| crystal | symmetry | system | expt. | theory | remark | volume [Å³/atom] |
|---|---|---|---|---|---|---|
| HfMo2Mn | F-43m | - | - | vdW-DF3-opt1 | - | 15.2 |
| orthorhombic NbPdSi | Pnma, #62 | +1.2% (010) biaxial strain | - | PET-OMAD-S (machine-learned potential) | - | 14.9 |
| monoclinic ruthenium dioxide (RuO2) | C2/m, #12 | - | RuO2 (P42/mnm): volume 10.46 Å³/atom (diffraction) | HSE06 | - | 11.0 |
| orthorhombic YTaN2O | Ima2, #46 | - | - | MACE-MPA-0 (machine-learned potential) | - | 12.7 |
| triclinic C5H4N2O3Te2 | P-1, #2 | - | - | r²SCAN+D3(BJ) | - | 13.7 |
| Ca3SrTa2O9 | P-3m1 | - | - | GGA-PBEsol | - | 14.9 |
| rhombohedral Zn2SnSiO6 | R3, #146 | - | - | rigid-ion Morse (force field) | - | 9.9 |
| orthorhombic CeGa | Cmcm, #63 | - | - | SevenNet-l3i5 (machine-learned potential) | doubtful: it relaxed to a cell whose proportions differ from the given one's by over 8% | 25.2 |
| orthorhombic Ta3W2Mo3 | Imm2, #44 | -0.5% (010) biaxial strain | - | PET-MAD-S 1.6 (machine-learned potential) | - | 16.5 |
| orthorhombic C2H6Cl5TaTe | Cmc2_1, #36 | - | volume 17.25 Å³/atom (100 K, diffraction) | r²SCAN+rVV10 | - | 17.3 |
| rhombohedral Nb2AuAl3 | R-3m, #166 | - | - | N12 | - | 15.6 |
| monoclinic In5Ga3P4As4 | Cm, #8 | - | - | HSE06 | - | 24.8 |